Calculated properties

When Ba3MoO6 (No. 12) (+4.5% shear, axes [100] and [010]) is calculated with DFT (PBEsol), the hole effective mass m_h* harmonically averaged over directions is 1.809 m_e, the strain-induced change in total energy is 0.856 meV/atom and the shear stress is 0.416 GPa.
We ran MACE-MPA-0 (machine-learned potential) on ZrRuSi (Pnma) and found that its V/N is 16.5 Å³ per atom. Experimentally, ZrRuSi (P-62m) has a volume of 15.78 Å³/atom (diffraction).
We ran MACE-MPA-0 (machine-learned potential) on YReFe4 (F-43m) and found that its ΔH_f is 0.14 eV/atom.
When Nb2MoAu2 (No. 139) is calculated with PET-MAD-S 1.6 (machine-learned potential), the V/N is 17.2 Å³ per atom.
When Ti6O (No. 163) (under biaxial strain of +1% in the (0001) plane) is calculated with DFT (r2SCAN), the DOS within ~0.4 eV of E_F is 0.760 states/eV per atom, the strain-induced change in total energy is 2.609 meV/atom and the average in-plane stress (σ_xx + σ_yy)/2 (tensile > 0) is 2.868 GPa.
When Pb2Mo2NO5 (No. 123) is calculated with hybrid DFT (HSE06), the DOS within ~0.2 eV of E_F is 0.205 states/eV per atom.
We ran DFT (r2SCAN) on Pd2Ga (No. 140) and found that its V/N is 15.0 Å³ per atom. As measured, Pd2Ga (Pnma) has a volume of 14.54 Å³/atom (diffraction).
We ran MACE-MPA-0 (machine-learned potential) on V2Mo3 (No. 166) (remark: without LO-TO splitting) and found that its highest-frequency Γ mode without LO–TO splitting is 259 1/cm.
We ran mTASK on ordered MgSe0.125Te0.875 (No. 25) (uniaxial strain ∥ [010]: +4.5%, transverse dimensions constant) and found that its effective mass of electrons is 0.34 m_e.
When ZrV3Co4Ge4 (No. 6) is calculated with DFT (r2SCAN), the theoretical density is 8.030 g cm⁻³, the average nearest-neighbour interatomic distance is 2.397 Å, the a-axis lattice constant is 6.162 Å, the unit-cell edge length b is 3.705 Å, the c is 6.977 Å and the angle between the a and c axes of the conventional cell is 90.71 degrees.
We ran DFT (LDA) on C5H7F2N5 (Pnma) (remark: doubtful: it includes the strain energy of another functional's geometry) and found that its ΔH_f is -0.61 eV/atom.
We ran DFT (r2SCAN) on La2SbSe (No. 227) and found that its V/N is 31.8 Å³ per atom.
We ran HSE12 on LaPtPb2Si (No. 107) (under uniaxial strain of -2.4% in the [110] direction) and found that its DOS within ~0.2 eV of E_F is 0.243 states/eV per atom.
When MgCu2TiTe4 (No. 82) is calculated with DFT (LDA) (remark: doubtful), the effective mass of electrons is 0.72 m_e.
When Pt2Pd5 (C2/m) (+2% biaxial strain in the (001) plane, other dimensions held) is calculated with DFT (r2SCAN), the average nearest-neighbour interatomic distance is 2.771 Å, the smallest first-neighbour distance of palladium is 2.764 Å and the maximum first-shell Pd–neighbour separation r_max is 2.859 Å.
When Ga2AlAsSe3 (No. 8) is calculated with PET-MAD-S 1.6 (machine-learned potential), the V/N is 24.6 Å³ per atom.